CuAl2 (copper dialuminide) (P-3m1), on the lattice of NiAl2 by DFT-PBEsol → ρ(300 K) 4.4 μΩ·cm [experimental value: unstrained CuAl2 (I4/mcm): resistivity 6 μΩ cm]
K4H3F (Pm-3m) by PET-OMAD-S (machine-learned potential) → Voigt–Reuss–Hill shear modulus 11.72 GPa, VRH Young's modulus 28.43 GPa, frequency of the highest optical mode at Γ in the computed cell 682.0 cm⁻¹, KF–KH mixing energy (Fm-3m endmembers as reference) 5.537 meV/atom, polycrystalline Poisson's ratio ν (Hill average) 0.213, longitudinal sound speed in the polycrystalline material 4.255 km s⁻¹
TlI (Fm-3m) by PET-OMAD-S (machine-learned potential) → Voigt–Reuss–Hill shear modulus 6.10 GPa, VRH Young's modulus 16.30 GPa, stiffness matrix element C11 43.93 GPa, stiffness matrix element C12 2.82 GPa, stiffness matrix element C44 1.83 GPa, polycrystalline Poisson's ratio ν (Hill average) 0.336
WP (I41md) by DFT-PBE → density of states within about 0.2 eV of the Fermi energy 0.549 states/eV per atom, mean carrier speed at the Fermi energy 4.657 10⁵ m/s
InAl2PAs2 (I-4m2) by PET-OMAD-S (machine-learned potential) → Voigt–Reuss–Hill shear modulus 31.56 GPa, VRH Young's modulus 81.90 GPa, stiffness matrix element C11 118.2 GPa, stiffness matrix element C12 32.72 GPa, stiffness matrix element C13 52.98 GPa, stiffness matrix element C33 93.14 GPa
AlIn2P2Sb (I-4m2) by DFT-PBEsol → m_h* (harmonic average over directions) 0.116 m_0, Voigt–Reuss–Hill shear modulus 28.60 GPa, VRH Young's modulus 74.43 GPa, stiffness matrix element C11 111.8 GPa, stiffness matrix element C12 30.48 GPa
GaN (gallium nitride), -1.6% biaxial strain in the (11-20) plane by PET-OMat-S (machine-learned potential) → volume 11.5 Å^3/atom [experimental value: unstrained GaN (P63mc): volume 11.52 Å³/atom (diffraction)]
Be2TeS (P-4m2) by rSCAN → BeTe–BeS mixing energy (F-43m endmembers as reference) 109.0 meV/atom
CrB-type nickel monoboride, +2% biaxial strain in the (001) plane by DFT-PBEsol → ρ(300 K) 10.8 μΩ·cm [experimental value: unstrained NiB (Cmcm): resistivity 50 μΩ cm (295 K)]
CaCl2 (Fm-3m) by DFT-PBEsol → lowest optical phonon frequency at Γ (imaginary shown as negative) 161.9 cm⁻¹
fluorite-type Ga2Au, +1.2% uniaxial strain along [001] by CHGNet 0.3.0 (machine-learned potential) (remark: without LO-TO splitting) → highest Γ-point phonon frequency 92 cm⁻¹
CuAl (P3m1) by DFT-r2SCAN (remark: doubtful) → mean carrier speed at the Fermi energy 7.562 10⁵ m/s
half-Heusler titanium cobalt antimonide (F-43m), +1.2% biaxial strain in the (001) plane by WC → E(ε) − E(0) 4.158 meV/atom, ⟨σ_∥⟩ (tension positive) 3.640 GPa
α-magnesium hydride by DFT-PBEsol → Voigt–Reuss–Hill shear modulus 32.68 GPa, VRH Young's modulus 81.01 GPa, stiffness matrix element C11 68.76 GPa, stiffness matrix element C12 41.41 GPa, stiffness matrix element C13 31.24 GPa
K3AuO (potassium auride oxide) (Pm-3m) by DFT-PBEsol → volume 28.2 Å^3/atom [experimental value: volume 28.78 Å³/atom (diffraction)]
Sc2PC2 (I4/mmm) by r2SCAN+rVV10 → volume 12.6 Å^3/atom